DFT results

| formula | space group | case | measured | theory | remark | computed E_gap [eV] |
|---|---|---|---|---|---|---|
| ZrTi2SnS8 | No. 10 | +1.5% equibiaxial strain in (001), other strain components zero | - | HSE12s | - | 0.68 |
| Fe2Co3Ge | No. 164 | -1% uniaxial strain parallel to [0001] | - | MS-PBEl | - | 0.00 |
| Bi2S2Te | Cm | - | - | LDA | - | 0.41 |
| Lu2GeMoO8 | No. 82 | - | - | HSE06 | - | 4.01 |
| PdNiGe | No. 129 | biaxial ε∥ = -0.75%, (110) plane | - | HSE12s | - | 0.00 |
| Zr3C | No. 71 | - | - | HSEsol | - | 0.00 |
| GaAl4P5 | No. 82 | biaxial ε∥ = +0.5%, (110) plane | - | TM | - | 1.52 |
| AgAl4Si | No. 123 | - | - | HSE06 | - | 0.00 |
| Sc2C3N6 | No. 167 | - | - | M05-2X | - | 7.67 |
| LiIBr2 | No. 194 | uniaxially strained by +2% along [1-100], zero transverse strain | - | HSE06 | - | 1.80 |
| TiRh5 | Cmmm | at 5 GPa | - | HSE06 | - | 0.00 |
| Pt2NiZn | No. 65 | - | - | HSE12s | doubtful: the cell isn't fully relaxed | 0.00 |
| MgAgAlTe3 | No. 8 | - | - | HSE06 | - | 1.59 |
| Ca4CdTe5 | I4/mmm | - | - | DD-RSH-CAM | - | 1.50 |
| VZrS3Te | No. 156 | with the lattice vectors of HfZrS3Te | - | HSE06+D3(BJ) | - | 0.00 |
| Ta2Nb2AsN3 | No. 25 | +1.6% equibiaxial strain in (001), other strain components zero | - | r2SCAN | - | 0.26 |
| InGa7P8 | No. 160 | - | - | HSE06 | - | 1.96 |
| Ta3P5 | No. 63 | biaxial ε∥ = +1.5%, (010) plane | - | HISS+SOC | - | 0.00 |
| Y3Au2Ga | No. 123 | +1.5% uniaxial strain parallel to [100] | - | r2SCAN | - | 0.00 |
| HfNbN | No. 65 | - | - | HSE06 | - | 0.00 |
| FrLuO2 | No. 194 | - | - | HSE06 | - | 3.82 |
| LiCu3TiTe4 | No. 215 | biaxial ε∥ = +1.5%, (111) plane | unstrained LiCu3TiTe4 (P-43m): band gap 1.34 eV (powder, diffuse reflectance) | r2SCAN | - | 1.18 |
| BaSr3S4 | P4/mmm | at 2 GPa | - | HSE06 | - | 3.21 |
| LiNiBr4 | I-4 | - | - | r2SCAN+rVV10 | not the ground state; doubtful: it relaxed to a cell whose proportions differ from the given one's by over 8% | 0.77 |
| Ti2NbC | No. 12 | - | - | optB88-vdW | - | 0.00 |
| PbTiO3 | No. 160 | with the lattice vectors of PbHfO3 | - | PBEsol0 | - | 4.63 |
| Ti2AgAl3 | No. 156 | - | - | MS0 | - | 0.00 |
| 9R-BaRuO3 | - | -3.6% uniaxial strain parallel to [11-20] | - | HSE06 | - | 0.00 |
| Ag5Cu | No. 47 | - | - | SG4 | - | 0.00 |
| HfZr2SiO8 | No. 121 | at 5 GPa | - | HSE06 | - | 5.81 |
| ZrRuIrSi2 | I-4m2 | on the lattice of ZrRuCoSi2 | - | HSE06 | - | 0.00 |
| W2O2I5Br3 | P1 | - | - | r2SCAN+rVV10 | - | 0.30 |